Calculated properties

Crystal; Symmetry; Case; Functional; Remark; Result; experiment
Ge4Nb2Ta3; P21/c; -; r2SCAN; -; theoretical band gap E_g 0.00 eV; -
BaNiO5Y2; Immm; -; r²SCANh; -; atomic volume 13.6 Å^3/atom; volume = 13.65 Å³/atom (diffraction)
As2NiTb2; P63/mmc; -; r2SCAN; 4f levels left out; theoretical band gap E_g 0.00 eV; -
K3Hg8In3; Immm; (130) surface; r²SCAN+rVV10; -; surface formation energy 0.51 J/m2; -